Calculated properties

crystal, symmetry, system, functional, remark, result, expt.
Rb2PdBr4Cl2, I4/mmm, "(101) surface, 11.8 Å film", r²SCAN+rVV10, -, ionization energy 6.36 eV, -
ordered In0.25Ga0.375Al0.375N, "Cm, No. 8", -, r2SCAN, -, unit-cell parameter a 21.75 Å; cell length b 3.232 Å; unit-cell edge length c 5.648 Å, -
(0001)-oriented CoAl3 surface, "P6_3/mmc, No. 194", thickness t = 11.2 Å, HSE06, doubtful: it includes the strain energy of another functional's geometry, specific surface energy 1.81 J m-2, -
AgCu3In, "P-1, No. 2", -, LDA, doubtful: it includes the strain energy of another functional's geometry, formation enthalpy 0.03 eV per atom, -
CaAl2Te4, "P4/nbm, No. 125", -, r²SCAN+D4, -, calculated energy band gap 1.72 eV, -
Pt2AuAg8, "C2/m, No. 12", -, PBEsol, -, atomic volume 16.3 Å3/atom, -
perovskite YTiO3, "Pnma, No. 62", -, HSE12s, -, calculated HOMO-LUMO gap 2.931 eV; largest single-site spin moment (m_max) 0.755 Bohr magnetons, "ordered moment = 0.753 μB (for Ti, the component along the 7.6 Å axis, at 2 K, by neutron diffraction, on a powder)"
RhCo2Ni3Al6, "Amm2, No. 38", "Co_Al⁰ (next to 6 Al, 4 Co, 2 Ni and 2 Rh), 24-atom cell, μi = μi(pure element)", PET-OMat-S (machine-learned potential), -, E_form 1.68 eV, -
Cu3Zn, "C2/m, No. 12", "V_Cu⁰ (site 1 of 3), 32-atom supercell, Zn-rich conditions", HSE06, doubtful: it includes the strain energy of another functional's geometry, E_form 0.75 eV, -
La2PbSnO6, "R3, No. 146", "Cl_O (3-fold site), 1 out of 24", r2SCAN, doubtful, energy of substitution 2.93 eV, -
Mg3RhAg, Cmcm, "neutral Mg vacancy (next to 2 Ag, 9 Mg and 3 Rh), 30-atom cell, from the pure elements", PBEsol, -, E_form 1.77 eV, -
ordered Ga0.75Al0.25As0.5Sb0.5, "Cmm2, No. 35", "Al_As⁰, 32-atom cell, μi = μi(pure element)", LDA, doubtful: it includes the strain energy of another functional's geometry, E_form 1.96 eV, -